First-principles data

Calculations on Ni substituting for Ca in CaAl2O4 (P21/m) (1 in 4) with HISS yield a calculated largest energy gap near the Fermi level of 5.501 eV, a calculated electronic gap between occupied and empty levels of 5.501 eV, a total magnetic moment per cell of 2 μ_B and a largest local spin magnetic moment μ_spin of 1.754 μ_B. Calculations on Cu10In5B5As2S18 (P1) (middle pair) with HSE06 yield a calculated largest energy gap near the Fermi level of 1.444 eV and a calculated electronic gap between occupied and empty levels of 0.523 eV. With r2SCAN, we obtain for CdMgSe3Zn (Cm) a calculated largest energy gap near the Fermi level of 1.920 eV and a calculated electronic gap between occupied and empty levels of 1.920 eV. Calculations on Bi2Sb4Se3Te6 (P3m1) with HISS yield a calculated largest energy gap near the Fermi level of 0.450 eV and a calculated electronic gap between occupied and empty levels of 0.450 eV. Calculations on Pt replacing Zn in hexagonal zinc monoselenide (1 of 18 replaced) with RS-DDH (remark: doubtful) yield a calculated largest energy gap near the Fermi level of 1.151 eV. Measurements on undoped ZnSe (wurtzite, P63mc) find a band gap of 2.8 eV (300 K, direct). Calculations on Fe replacing Zn in ilmenite-type zinc metasilicate (1 of 8 replaced) with B1WC (remark: doubtful) yield a calculated largest energy gap near the Fermi level of 3.059 eV. With vdW-DF2, we obtain for Au substituting for Zn (site 3 of 5) in MgZn5S5Se (Pm) (1 in 20) a calculated largest energy gap near the Fermi level of 1.473 eV and a calculated electronic gap between occupied and empty levels of 0.000 eV. Calculations on Hf replacing Y (site 2 of 2) in h-yttrium indate (1 of 6 replaced) with HSE06 yield a calculated largest energy gap near the Fermi level of 3.126 eV and a calculated electronic gap between occupied and empty levels of 0.000 eV. Measurements on undoped YInO3 (P63cm) find a band gap of 3.8 eV (powder, diffuse reflectance edge).